Computed values

MACE-MPA-0 (machine-learned potential) run on Zn4InGaO7 (P63/mmc), -1.2% biaxial strain in the (0001) plane finished: V/N = 12.2 A^3/atom
GGA-PBEsol run on Sc2Ga2AlN5 (R3m, #160) finished: formation energy per atom = -1.14 eV/atom
PET-OMat-S (machine-learned potential) run on Mg3NiC4 (Immm, #71) finished: formation energy per atom = 0.16 eV/atom
GGA-PBEsol run on Ti2NbVN4 (C2/m, #12) finished: formation energy per atom = -1.59 eV/atom
LDA run on Cs2AgCrCl6 (P-3m1, #164), -2% uniaxial strain along [11-20] finished: V/N = 25.3 A^3/atom
SCAN run on EuH2 (Pnma), -0.75% biaxial strain in the (001) plane finished: magnetic moment per atom = 2.33 μB per atom
GGA-PBE run on BaSrZrSnO6 (I-4, #82) finished: computed lowest direct bandgap = 3.758 eV
GGA-PBE run on La2AlFeO6 (P4/mmm, #123) finished: density of states within about 0.2 eV of the Fermi energy = 0.277 states/eV per atom, DOS spin polarization near EF = -56.96 %, largest local spin magnetic moment μ_spin = 2.112 μB
SevenNet-0 (machine-learned potential) run on GeSiC2 (R3m, #160) finished: V/N = 11.4 A^3/atom
GGA-PBEsol run on Ti4SeS7, atomically thin sheet, +1.5% uniaxial strain along a shortest lattice vector, other dimensions held (remark: doubtful: the cells may differ in a second way, such as a distortion that only some of them made, so their differences needn't come from the stated change) finished: valence band maximum below the vacuum level = 5.69 eV
GGA-PBE run on AlSc2Ga3N6 (P3m1, #156) finished: electron band mass = 0.43 m0
r²SCAN run on PbHfO3 (R3m) finished: computed lowest direct bandgap = 3.445 eV; vs lab value: PbHfO3 (perovskite, Pbam): band gap = 3.4 eV (optical measurement)
PET-OMat-S (machine-learned potential) run on Fe4Ni (C2/m, #12), -1.5% biaxial strain in the (100) plane finished: elastic strain energy = 3.922 meV/atom, average in-plane normal stress (+ tensile, − compressive) = -3.688 GPa
GGA-PBEsol run on lanthanum yttrium sulfide (LaYS3) (P3m1, #156) finished: a-axis lattice constant = 4.490 Å, c = 6.871 Å, density = 4.485 g/cm^3, average distance from each atom to its closest neighbor = 2.760 Å
GGA-PBE run on HfZrGe2O8 (Pmmm), +1% biaxial strain in the (001) plane finished: computed lowest direct bandgap = 0.804 eV
GGA-PBE run on TaNb5N6 (Pmm2), +1% uniaxial strain along [100] finished: elastic strain energy = 1.309 meV/atom, applied uniaxial stress (σ > 0 for tension) = 4.561 GPa
GGA-PBE run on Na2CoCrO4 (P-3m1, #164) finished: formation energy per atom = -1.61 eV/atom
HSE06@PBE run on MgCd3Te4 (P3m1, #156), +2% uniaxial strain along [11-20] finished: computed band-gap energy = 1.56 eV
LDA run on Cs2SnBrClI4 (I4mm, #107), +1.5% biaxial strain in the (001) plane finished: elastic strain energy = 1.594 meV/atom, average in-plane normal stress (+ tensile, − compressive) = 0.442 GPa
PET-OMat-S (machine-learned potential) run on Co2MoVP4 (P-6m2, #187) finished: formation energy per atom = -0.64 eV/atom
HSE run on TlRbSn2I6 (P4/mmm, #123) finished: computed band-gap energy = 0.95 eV
r²SCAN run on Co2PdSi6 (Immm, #71) finished: density of states within about 0.2 eV of the Fermi energy = 0.271 states/eV per atom
GGA-PBE run on CsRbF2 (P4/mmm, #123) finished: formation energy per atom = -2.64 eV/atom
GGA-PBE run on NbW3CN3 (Cm), +1.5% biaxial strain in the (001) plane finished: density of states within about 0.2 eV of the Fermi energy = 0.377 states/eV per atom, elastic strain energy = 10.96 meV/atom, average in-plane normal stress (+ tensile, − compressive) = 11.54 GPa
GGA-PBE run on Sr2HfTiO6 (I4/m, #87), +2% uniaxial strain along [110], other dimensions held (remark: doubtful) finished: harmonic average of the effective mass of holes over crystal directions = 1.883 m0
GGA-PBE run on TaVO5 (Pm, #6), at 15 GPa (remark: doubtful) finished: electron band mass = 1.16 m0
GGA-PBEsol run on Ni3AgMg4 (Cmmm, #65) finished: density of states within about 0.2 eV of the Fermi energy = 0.467 states/eV per atom
PBEsol+D3 run on CaSe2 (I4/mmm, #139), +1% uniaxial strain along [001] finished: V/N = 24.3 A^3/atom
HSE run on InAlAsSb (Pmm2), +0.5% biaxial strain in the (001) plane finished: computed band-gap energy = 0.59 eV
r2SCAN+SOC run on rocksalt germanium(II) selenide finished: V/N = 22.2 A^3/atom; vs lab value: GeSe (Pnma): volume = 22.91 Å³/atom (diffraction)
GGA-PBE run on cubic barium zirconium oxide, +2% biaxial strain in the (111) plane, other dimensions held (remark: without LO-TO splitting) finished: highest phonon wavenumber at q = 0 (without LO–TO splitting) = 435 cm⁻¹; vs lab value: unstrained BaZrO3 (cubic perovskite, Pm-3m): highest zone-centre phonon = 516 cm⁻¹ (single crystal, infrared reflectivity with Kramers-Kronig analysis)
revPBE run on cubic perovskite PbVO3 (remark: doubtful) finished: magnetic moment per atom = 0.14 μB per atom